{"compound": "Ga2Se2Te", "space_group": "#109", "method": "PET-OMAD-S (machine-learned potential)", "volume per atom [Å³ per atom]": 28.2, "experimental value": "volume 28.26 Å³/atom (diffraction)"}
{"compound": "Ca2HgNSb", "space_group": "#123", "method": "HSE12", "volume per atom [Å³ per atom]": 21.7}
{"compound": "Mo2V3", "space_group": "#69", "method": "DFT (r2SCAN)", "volume per atom [Å³ per atom]": 14.1}
{"compound": "HfMoSn2S8", "space_group": "C2/m", "method": "DFT (PBEsol)", "volume per atom [Å³ per atom]": 22.3}
{"compound": "Ti3Fe6InGa2", "space_group": "Immm", "method": "DFT (r2SCAN)", "remark": "doubtful", "volume per atom [Å³ per atom]": 13.9}
{"compound": "InNbRbTe4Tl", "space_group": "#23", "method": "DFT (PBEsol)", "volume per atom [Å³ per atom]": 35.6}
{"compound": "Ag3CuIn", "space_group": "#8", "method": "PET-OMAD-S (machine-learned potential)", "volume per atom [Å³ per atom]": 16.4}
{"compound": "LaSe2", "space_group": "Immm", "system": "+2.25% biaxial strain in the (010) plane", "method": "r2SCAN+D3(BJ)-ATM", "volume per atom [Å³ per atom]": 30.2}
{"compound": "CGaMn3", "space_group": "#221", "method": "HISS", "volume per atom [Å³ per atom]": 14.6, "experimental value": "volume 11.83 Å³/atom (diffraction)"}
{"compound": "La2PtSe", "space_group": "R-3m", "method": "DFT (r2SCAN)", "volume per atom [Å³ per atom]": 28.7}
{"compound": "BrCd2ClF4Rb2", "space_group": "#107", "system": "under 1 GPa", "method": "MACE-MPA-0+D3(BJ) (machine-learned potential)", "volume per atom [Å³ per atom]": 23.6}
{"compound": "CaAgAs", "space_group": "F-43m", "method": "DFT (PBEsol)", "volume per atom [Å³ per atom]": 22.6, "experimental value": "CaAgAs (P-62m): volume 21.32 Å³/atom (diffraction)"}